{"compound": "lithium niobite (LiNbO₂)", "system": "+1.5% [11̄00] uniaxial strain", "method": "HSE06 hybrid DFT", "electron effective mass [m_e]": 1.31}
{"compound": "TaWFe4", "space_group": "P-3m1", "method": "PBEsol+DMFT", "largest lasting moment of a d shell in the paramagnet [μB]": 0.756, "largest instantaneous moment of a d shell [μB]": 1.974, "mass enhancement of the quasiparticles": 1.806}
{"compound": "monoclinic CsHTe", "space_group": "P2₁/m, No. 11", "system": "external pressure of 1 GPa", "method": "PBEsol+D3(BJ)-ATM+SOC", "theoretical smallest direct gap [eV]": 1.017}
{"compound": "AuCu2GaS4", "space_group": "I-42m", "method": "MS2", "density of states within about 0.2 eV of the Fermi level [states/eV per atom]": 0.647}
{"compound": "monoclinic Au₂HgGeTe₂S₂", "space_group": "C2, No. 5", "system": "in the Ag₂HgGeTe₂S₂ lattice", "method": "DFT (PBEsol)", "mean distance to the nearest neighbour [Å]": 2.485, "mean distance from the Au site to its 4 nearest neighbours [Å]": 2.715}
{"compound": "cubic chromium silicide Cr₃Si", "space_group": "Fm3̄m, No. 225", "method": "DFT (PBEsol)", "formation energy [eV/atom]": -0.20, "lab value": "Cr3Si (Pm-3n): formation enthalpy -140 kJ/mol (298 K)"}
{"compound": "orthorhombic gallium aluminum arsenide GaAl₅As₆", "space_group": "Pmm2, No. 25", "system": "external pressure of 2 GPa", "method": "HSE06 hybrid DFT", "theoretical smallest direct gap [eV]": 2.062}
{"compound": "V4NbGa3", "space_group": "I4/mmm", "method": "PET-OMat-S (machine-learned potential)", "volume [Å³/atom]": 14.7}
{"compound": "K3Li2Nb5O15", "space_group": "P4/mbm", "system": "+3% biaxial strain in the (110) plane", "method": "HSE06 hybrid DFT", "lattice constant a [Å]": 12.71, "lattice constant c [Å]": 4.082, "density [g/cm³]": 4.210, "mean distance to the nearest neighbour [Å]": 2.101, "shortest distance from Li to its first shell of neighbours [Å]": 2.086, "longest distance from Li to its first shell of neighbours [Å]": 2.287, "lab value": "unstrained K3Li2Nb5O15 (tungsten bronze, P4bm): density 4.3 g/cm³ (single crystal)"}
{"compound": "Cu2CdSnSeTe3", "space_group": "P1", "method": "MACE-MPA-0 (machine-learned potential)", "shear modulus (Hill average) [GPa]": 15.40, "Young's modulus (Hill average) [GPa]": 41.21, "highest zone-centre vibration of the computed cell [cm⁻¹]": 183.6, "energy relative to the Cm order [meV/atom]": 2.661, "Poisson's ratio (Hill average)": 0.338, "longitudinal speed of sound in a polycrystal [km/s]": 3.314}
{"compound": "HgS", "space_group": "P3121", "method": "r²SCAN+D3(BJ)", "volume [Å³/atom]": 21.0, "lab value": "volume 23.55 Å³/atom (diffraction)"}
{"compound": "orthorhombic Ta₂Pd₂GeSi", "space_group": "Pmc2₁, No. 26", "method": "DFT (PBEsol)", "volume [Å³/atom]": 15.1}